{"formula": "Ca2MnO4", "sg": "Cmce", "xc": "r2SCAN+U shifted to the HSE06 gap", "refractive index extrapolated to infinite wavelength": 2.20, "high-frequency dielectric constant ε∞": 4.86, "589 nm refractive index": 2.33, "long-wavelength refractive-index anisotropy": 0.004, "Δn(589 nm)": 0.028, "direct absorption edge (α = 1 μm⁻¹) [eV]": 2.94}
{"formula": "GaLi₂Se₄Tl", "sg": "I4̄", "xc": "r2SCAN+rVV10 shifted to the HSE06 gap", "refractive index extrapolated to infinite wavelength": 2.51, "high-frequency dielectric constant ε∞": 6.32, "589 nm refractive index": 2.88, "long-wavelength refractive-index anisotropy": 0.009, "Δn(589 nm)": 0.023, "direct absorption edge (α = 1 μm⁻¹) [eV]": 2.24}
{"formula": "2H-vanadium disulfide", "xc": "r2SCAN+rVV10 shifted to the HSE06 gap", "refractive index extrapolated to infinite wavelength": 4.87, "high-frequency dielectric constant ε∞": 23.7, "589 nm refractive index": 3.31, "long-wavelength refractive-index anisotropy": 2.614, "Δn(589 nm)": 0.760, "direct absorption edge (α = 1 μm⁻¹) [eV]": 0.68}
{"formula": "titanium trichloride", "sg": "P1̄", "xc": "r2SCAN+U+rVV10 shifted to the HSE06 gap", "refractive index extrapolated to infinite wavelength": 1.93, "high-frequency dielectric constant ε∞": 3.74, "589 nm refractive index": 2.00, "long-wavelength refractive-index anisotropy": 0.138, "Δn(589 nm)": 0.187, "direct absorption edge (α = 1 μm⁻¹) [eV]": 2.66, "expt.": "TiCl3 (P63/mcm): refractive index 1.85 (at 700 nm, optical interference during film growth)"}
{"formula": "K₂Fe(SO₄)₂·6H₂O Tutton salt", "xc": "r2SCAN+U shifted to the HSE06 gap", "refractive index extrapolated to infinite wavelength": 1.52, "high-frequency dielectric constant ε∞": 2.31, "589 nm refractive index": 1.53, "long-wavelength refractive-index anisotropy": 0.014, "Δn(589 nm)": 0.014, "Abbe number": 74, "expt.": "refractive index 1.476 (at 589 nm), size of the birefringence 0.021 (monoclinic Tutton's salt, single crystal, at 589 nm)"}
{"formula": "HPS₂", "sg": "Pna2₁", "xc": "r2SCAN+rVV10 shifted to the HSE06 gap", "refractive index extrapolated to infinite wavelength": 2.27, "high-frequency dielectric constant ε∞": 5.15, "589 nm refractive index": 2.38, "long-wavelength refractive-index anisotropy": 0.222, "Δn(589 nm)": 0.260, "Abbe number": 16}
{"formula": "AlLi₂S₄Sc", "sg": "Imma", "xc": "r2SCAN shifted to the HSE06 gap", "refractive index extrapolated to infinite wavelength": 2.42, "high-frequency dielectric constant ε∞": 5.87, "589 nm refractive index": 2.56, "long-wavelength refractive-index anisotropy": 0.042, "Δn(589 nm)": 0.067, "Abbe number": 12}
{"formula": "CsPbPO4", "sg": "Pnma", "xc": "r2SCAN shifted to the HSE06 gap", "refractive index extrapolated to infinite wavelength": 1.80, "high-frequency dielectric constant ε∞": 3.23, "589 nm refractive index": 1.83, "long-wavelength refractive-index anisotropy": 0.018, "Δn(589 nm)": 0.020, "Abbe number": 36}
{"formula": "Cu2HgSiSe2S2", "sg": "C2", "xc": "r2SCAN shifted to the HSE06 gap", "refractive index extrapolated to infinite wavelength": 2.87, "high-frequency dielectric constant ε∞": 8.22, "589 nm refractive index": 3.12, "long-wavelength refractive-index anisotropy": 0.067, "Δn(589 nm)": 0.137, "direct absorption edge (α = 1 μm⁻¹) [eV]": 1.26}
{"formula": "TlCo3O6", "sg": "C2/m", "xc": "r2SCAN+U shifted to the HSE06 gap", "refractive index extrapolated to infinite wavelength": 2.56, "high-frequency dielectric constant ε∞": 6.56, "589 nm refractive index": 2.83, "long-wavelength refractive-index anisotropy": 0.123, "Δn(589 nm)": 0.260, "direct absorption edge (α = 1 μm⁻¹) [eV]": 2.62}
{"formula": "Ba3TbInS6", "sg": "R-3c", "xc": "r2SCAN+rVV10 shifted to the HSE06 gap", "refractive index extrapolated to infinite wavelength": 2.33, "high-frequency dielectric constant ε∞": 5.43, "589 nm refractive index": 2.45, "long-wavelength refractive-index anisotropy": 0.086, "Δn(589 nm)": 0.113, "Abbe number": 15}
{"formula": "dicesium lithium hexacyanochromate(III)", "sg": "Fm3̄m", "xc": "r2SCAN shifted to the HSE06 gap", "refractive index extrapolated to infinite wavelength": 1.63, "high-frequency dielectric constant ε∞": 2.64, "589 nm refractive index": 1.65, "Abbe number": 41, "direct absorption edge (α = 1 μm⁻¹) [eV]": 4.83, "calculated energy difference ΔE (absorption onset minus band gap) [eV]": 0.28}
{"formula": "AgBr₃LiTl", "sg": "P2₁/m", "xc": "r2SCAN+rVV10 shifted to the HSE06 gap", "refractive index extrapolated to infinite wavelength": 2.06, "high-frequency dielectric constant ε∞": 4.26, "589 nm refractive index": 2.14, "long-wavelength refractive-index anisotropy": 0.046, "Δn(589 nm)": 0.053, "Abbe number": 18}
{"formula": "Cs₃F₉Hg₂Sr", "sg": "P3̄m1", "xc": "r2SCAN shifted to the HSE06 gap", "refractive index extrapolated to infinite wavelength": 1.59, "high-frequency dielectric constant ε∞": 2.53, "589 nm refractive index": 1.61, "long-wavelength refractive-index anisotropy": 0.005, "Δn(589 nm)": 0.007, "Abbe number": 43}
{"formula": "CdPuO4(OH)2", "sg": "P1", "xc": "r2SCAN shifted to the HSE06 gap", "refractive index extrapolated to infinite wavelength": 2.07, "high-frequency dielectric constant ε∞": 4.29, "589 nm refractive index": 2.19, "long-wavelength refractive-index anisotropy": 0.385, "Δn(589 nm)": 0.448, "direct absorption edge (α = 1 μm⁻¹) [eV]": 2.55}
{"formula": "F₈HgPb₂Sr", "sg": "Pmmm", "xc": "r2SCAN shifted to the HSE06 gap", "refractive index extrapolated to infinite wavelength": 1.73, "high-frequency dielectric constant ε∞": 2.98, "589 nm refractive index": 1.76, "long-wavelength refractive-index anisotropy": 0.010, "Δn(589 nm)": 0.012, "Abbe number": 34}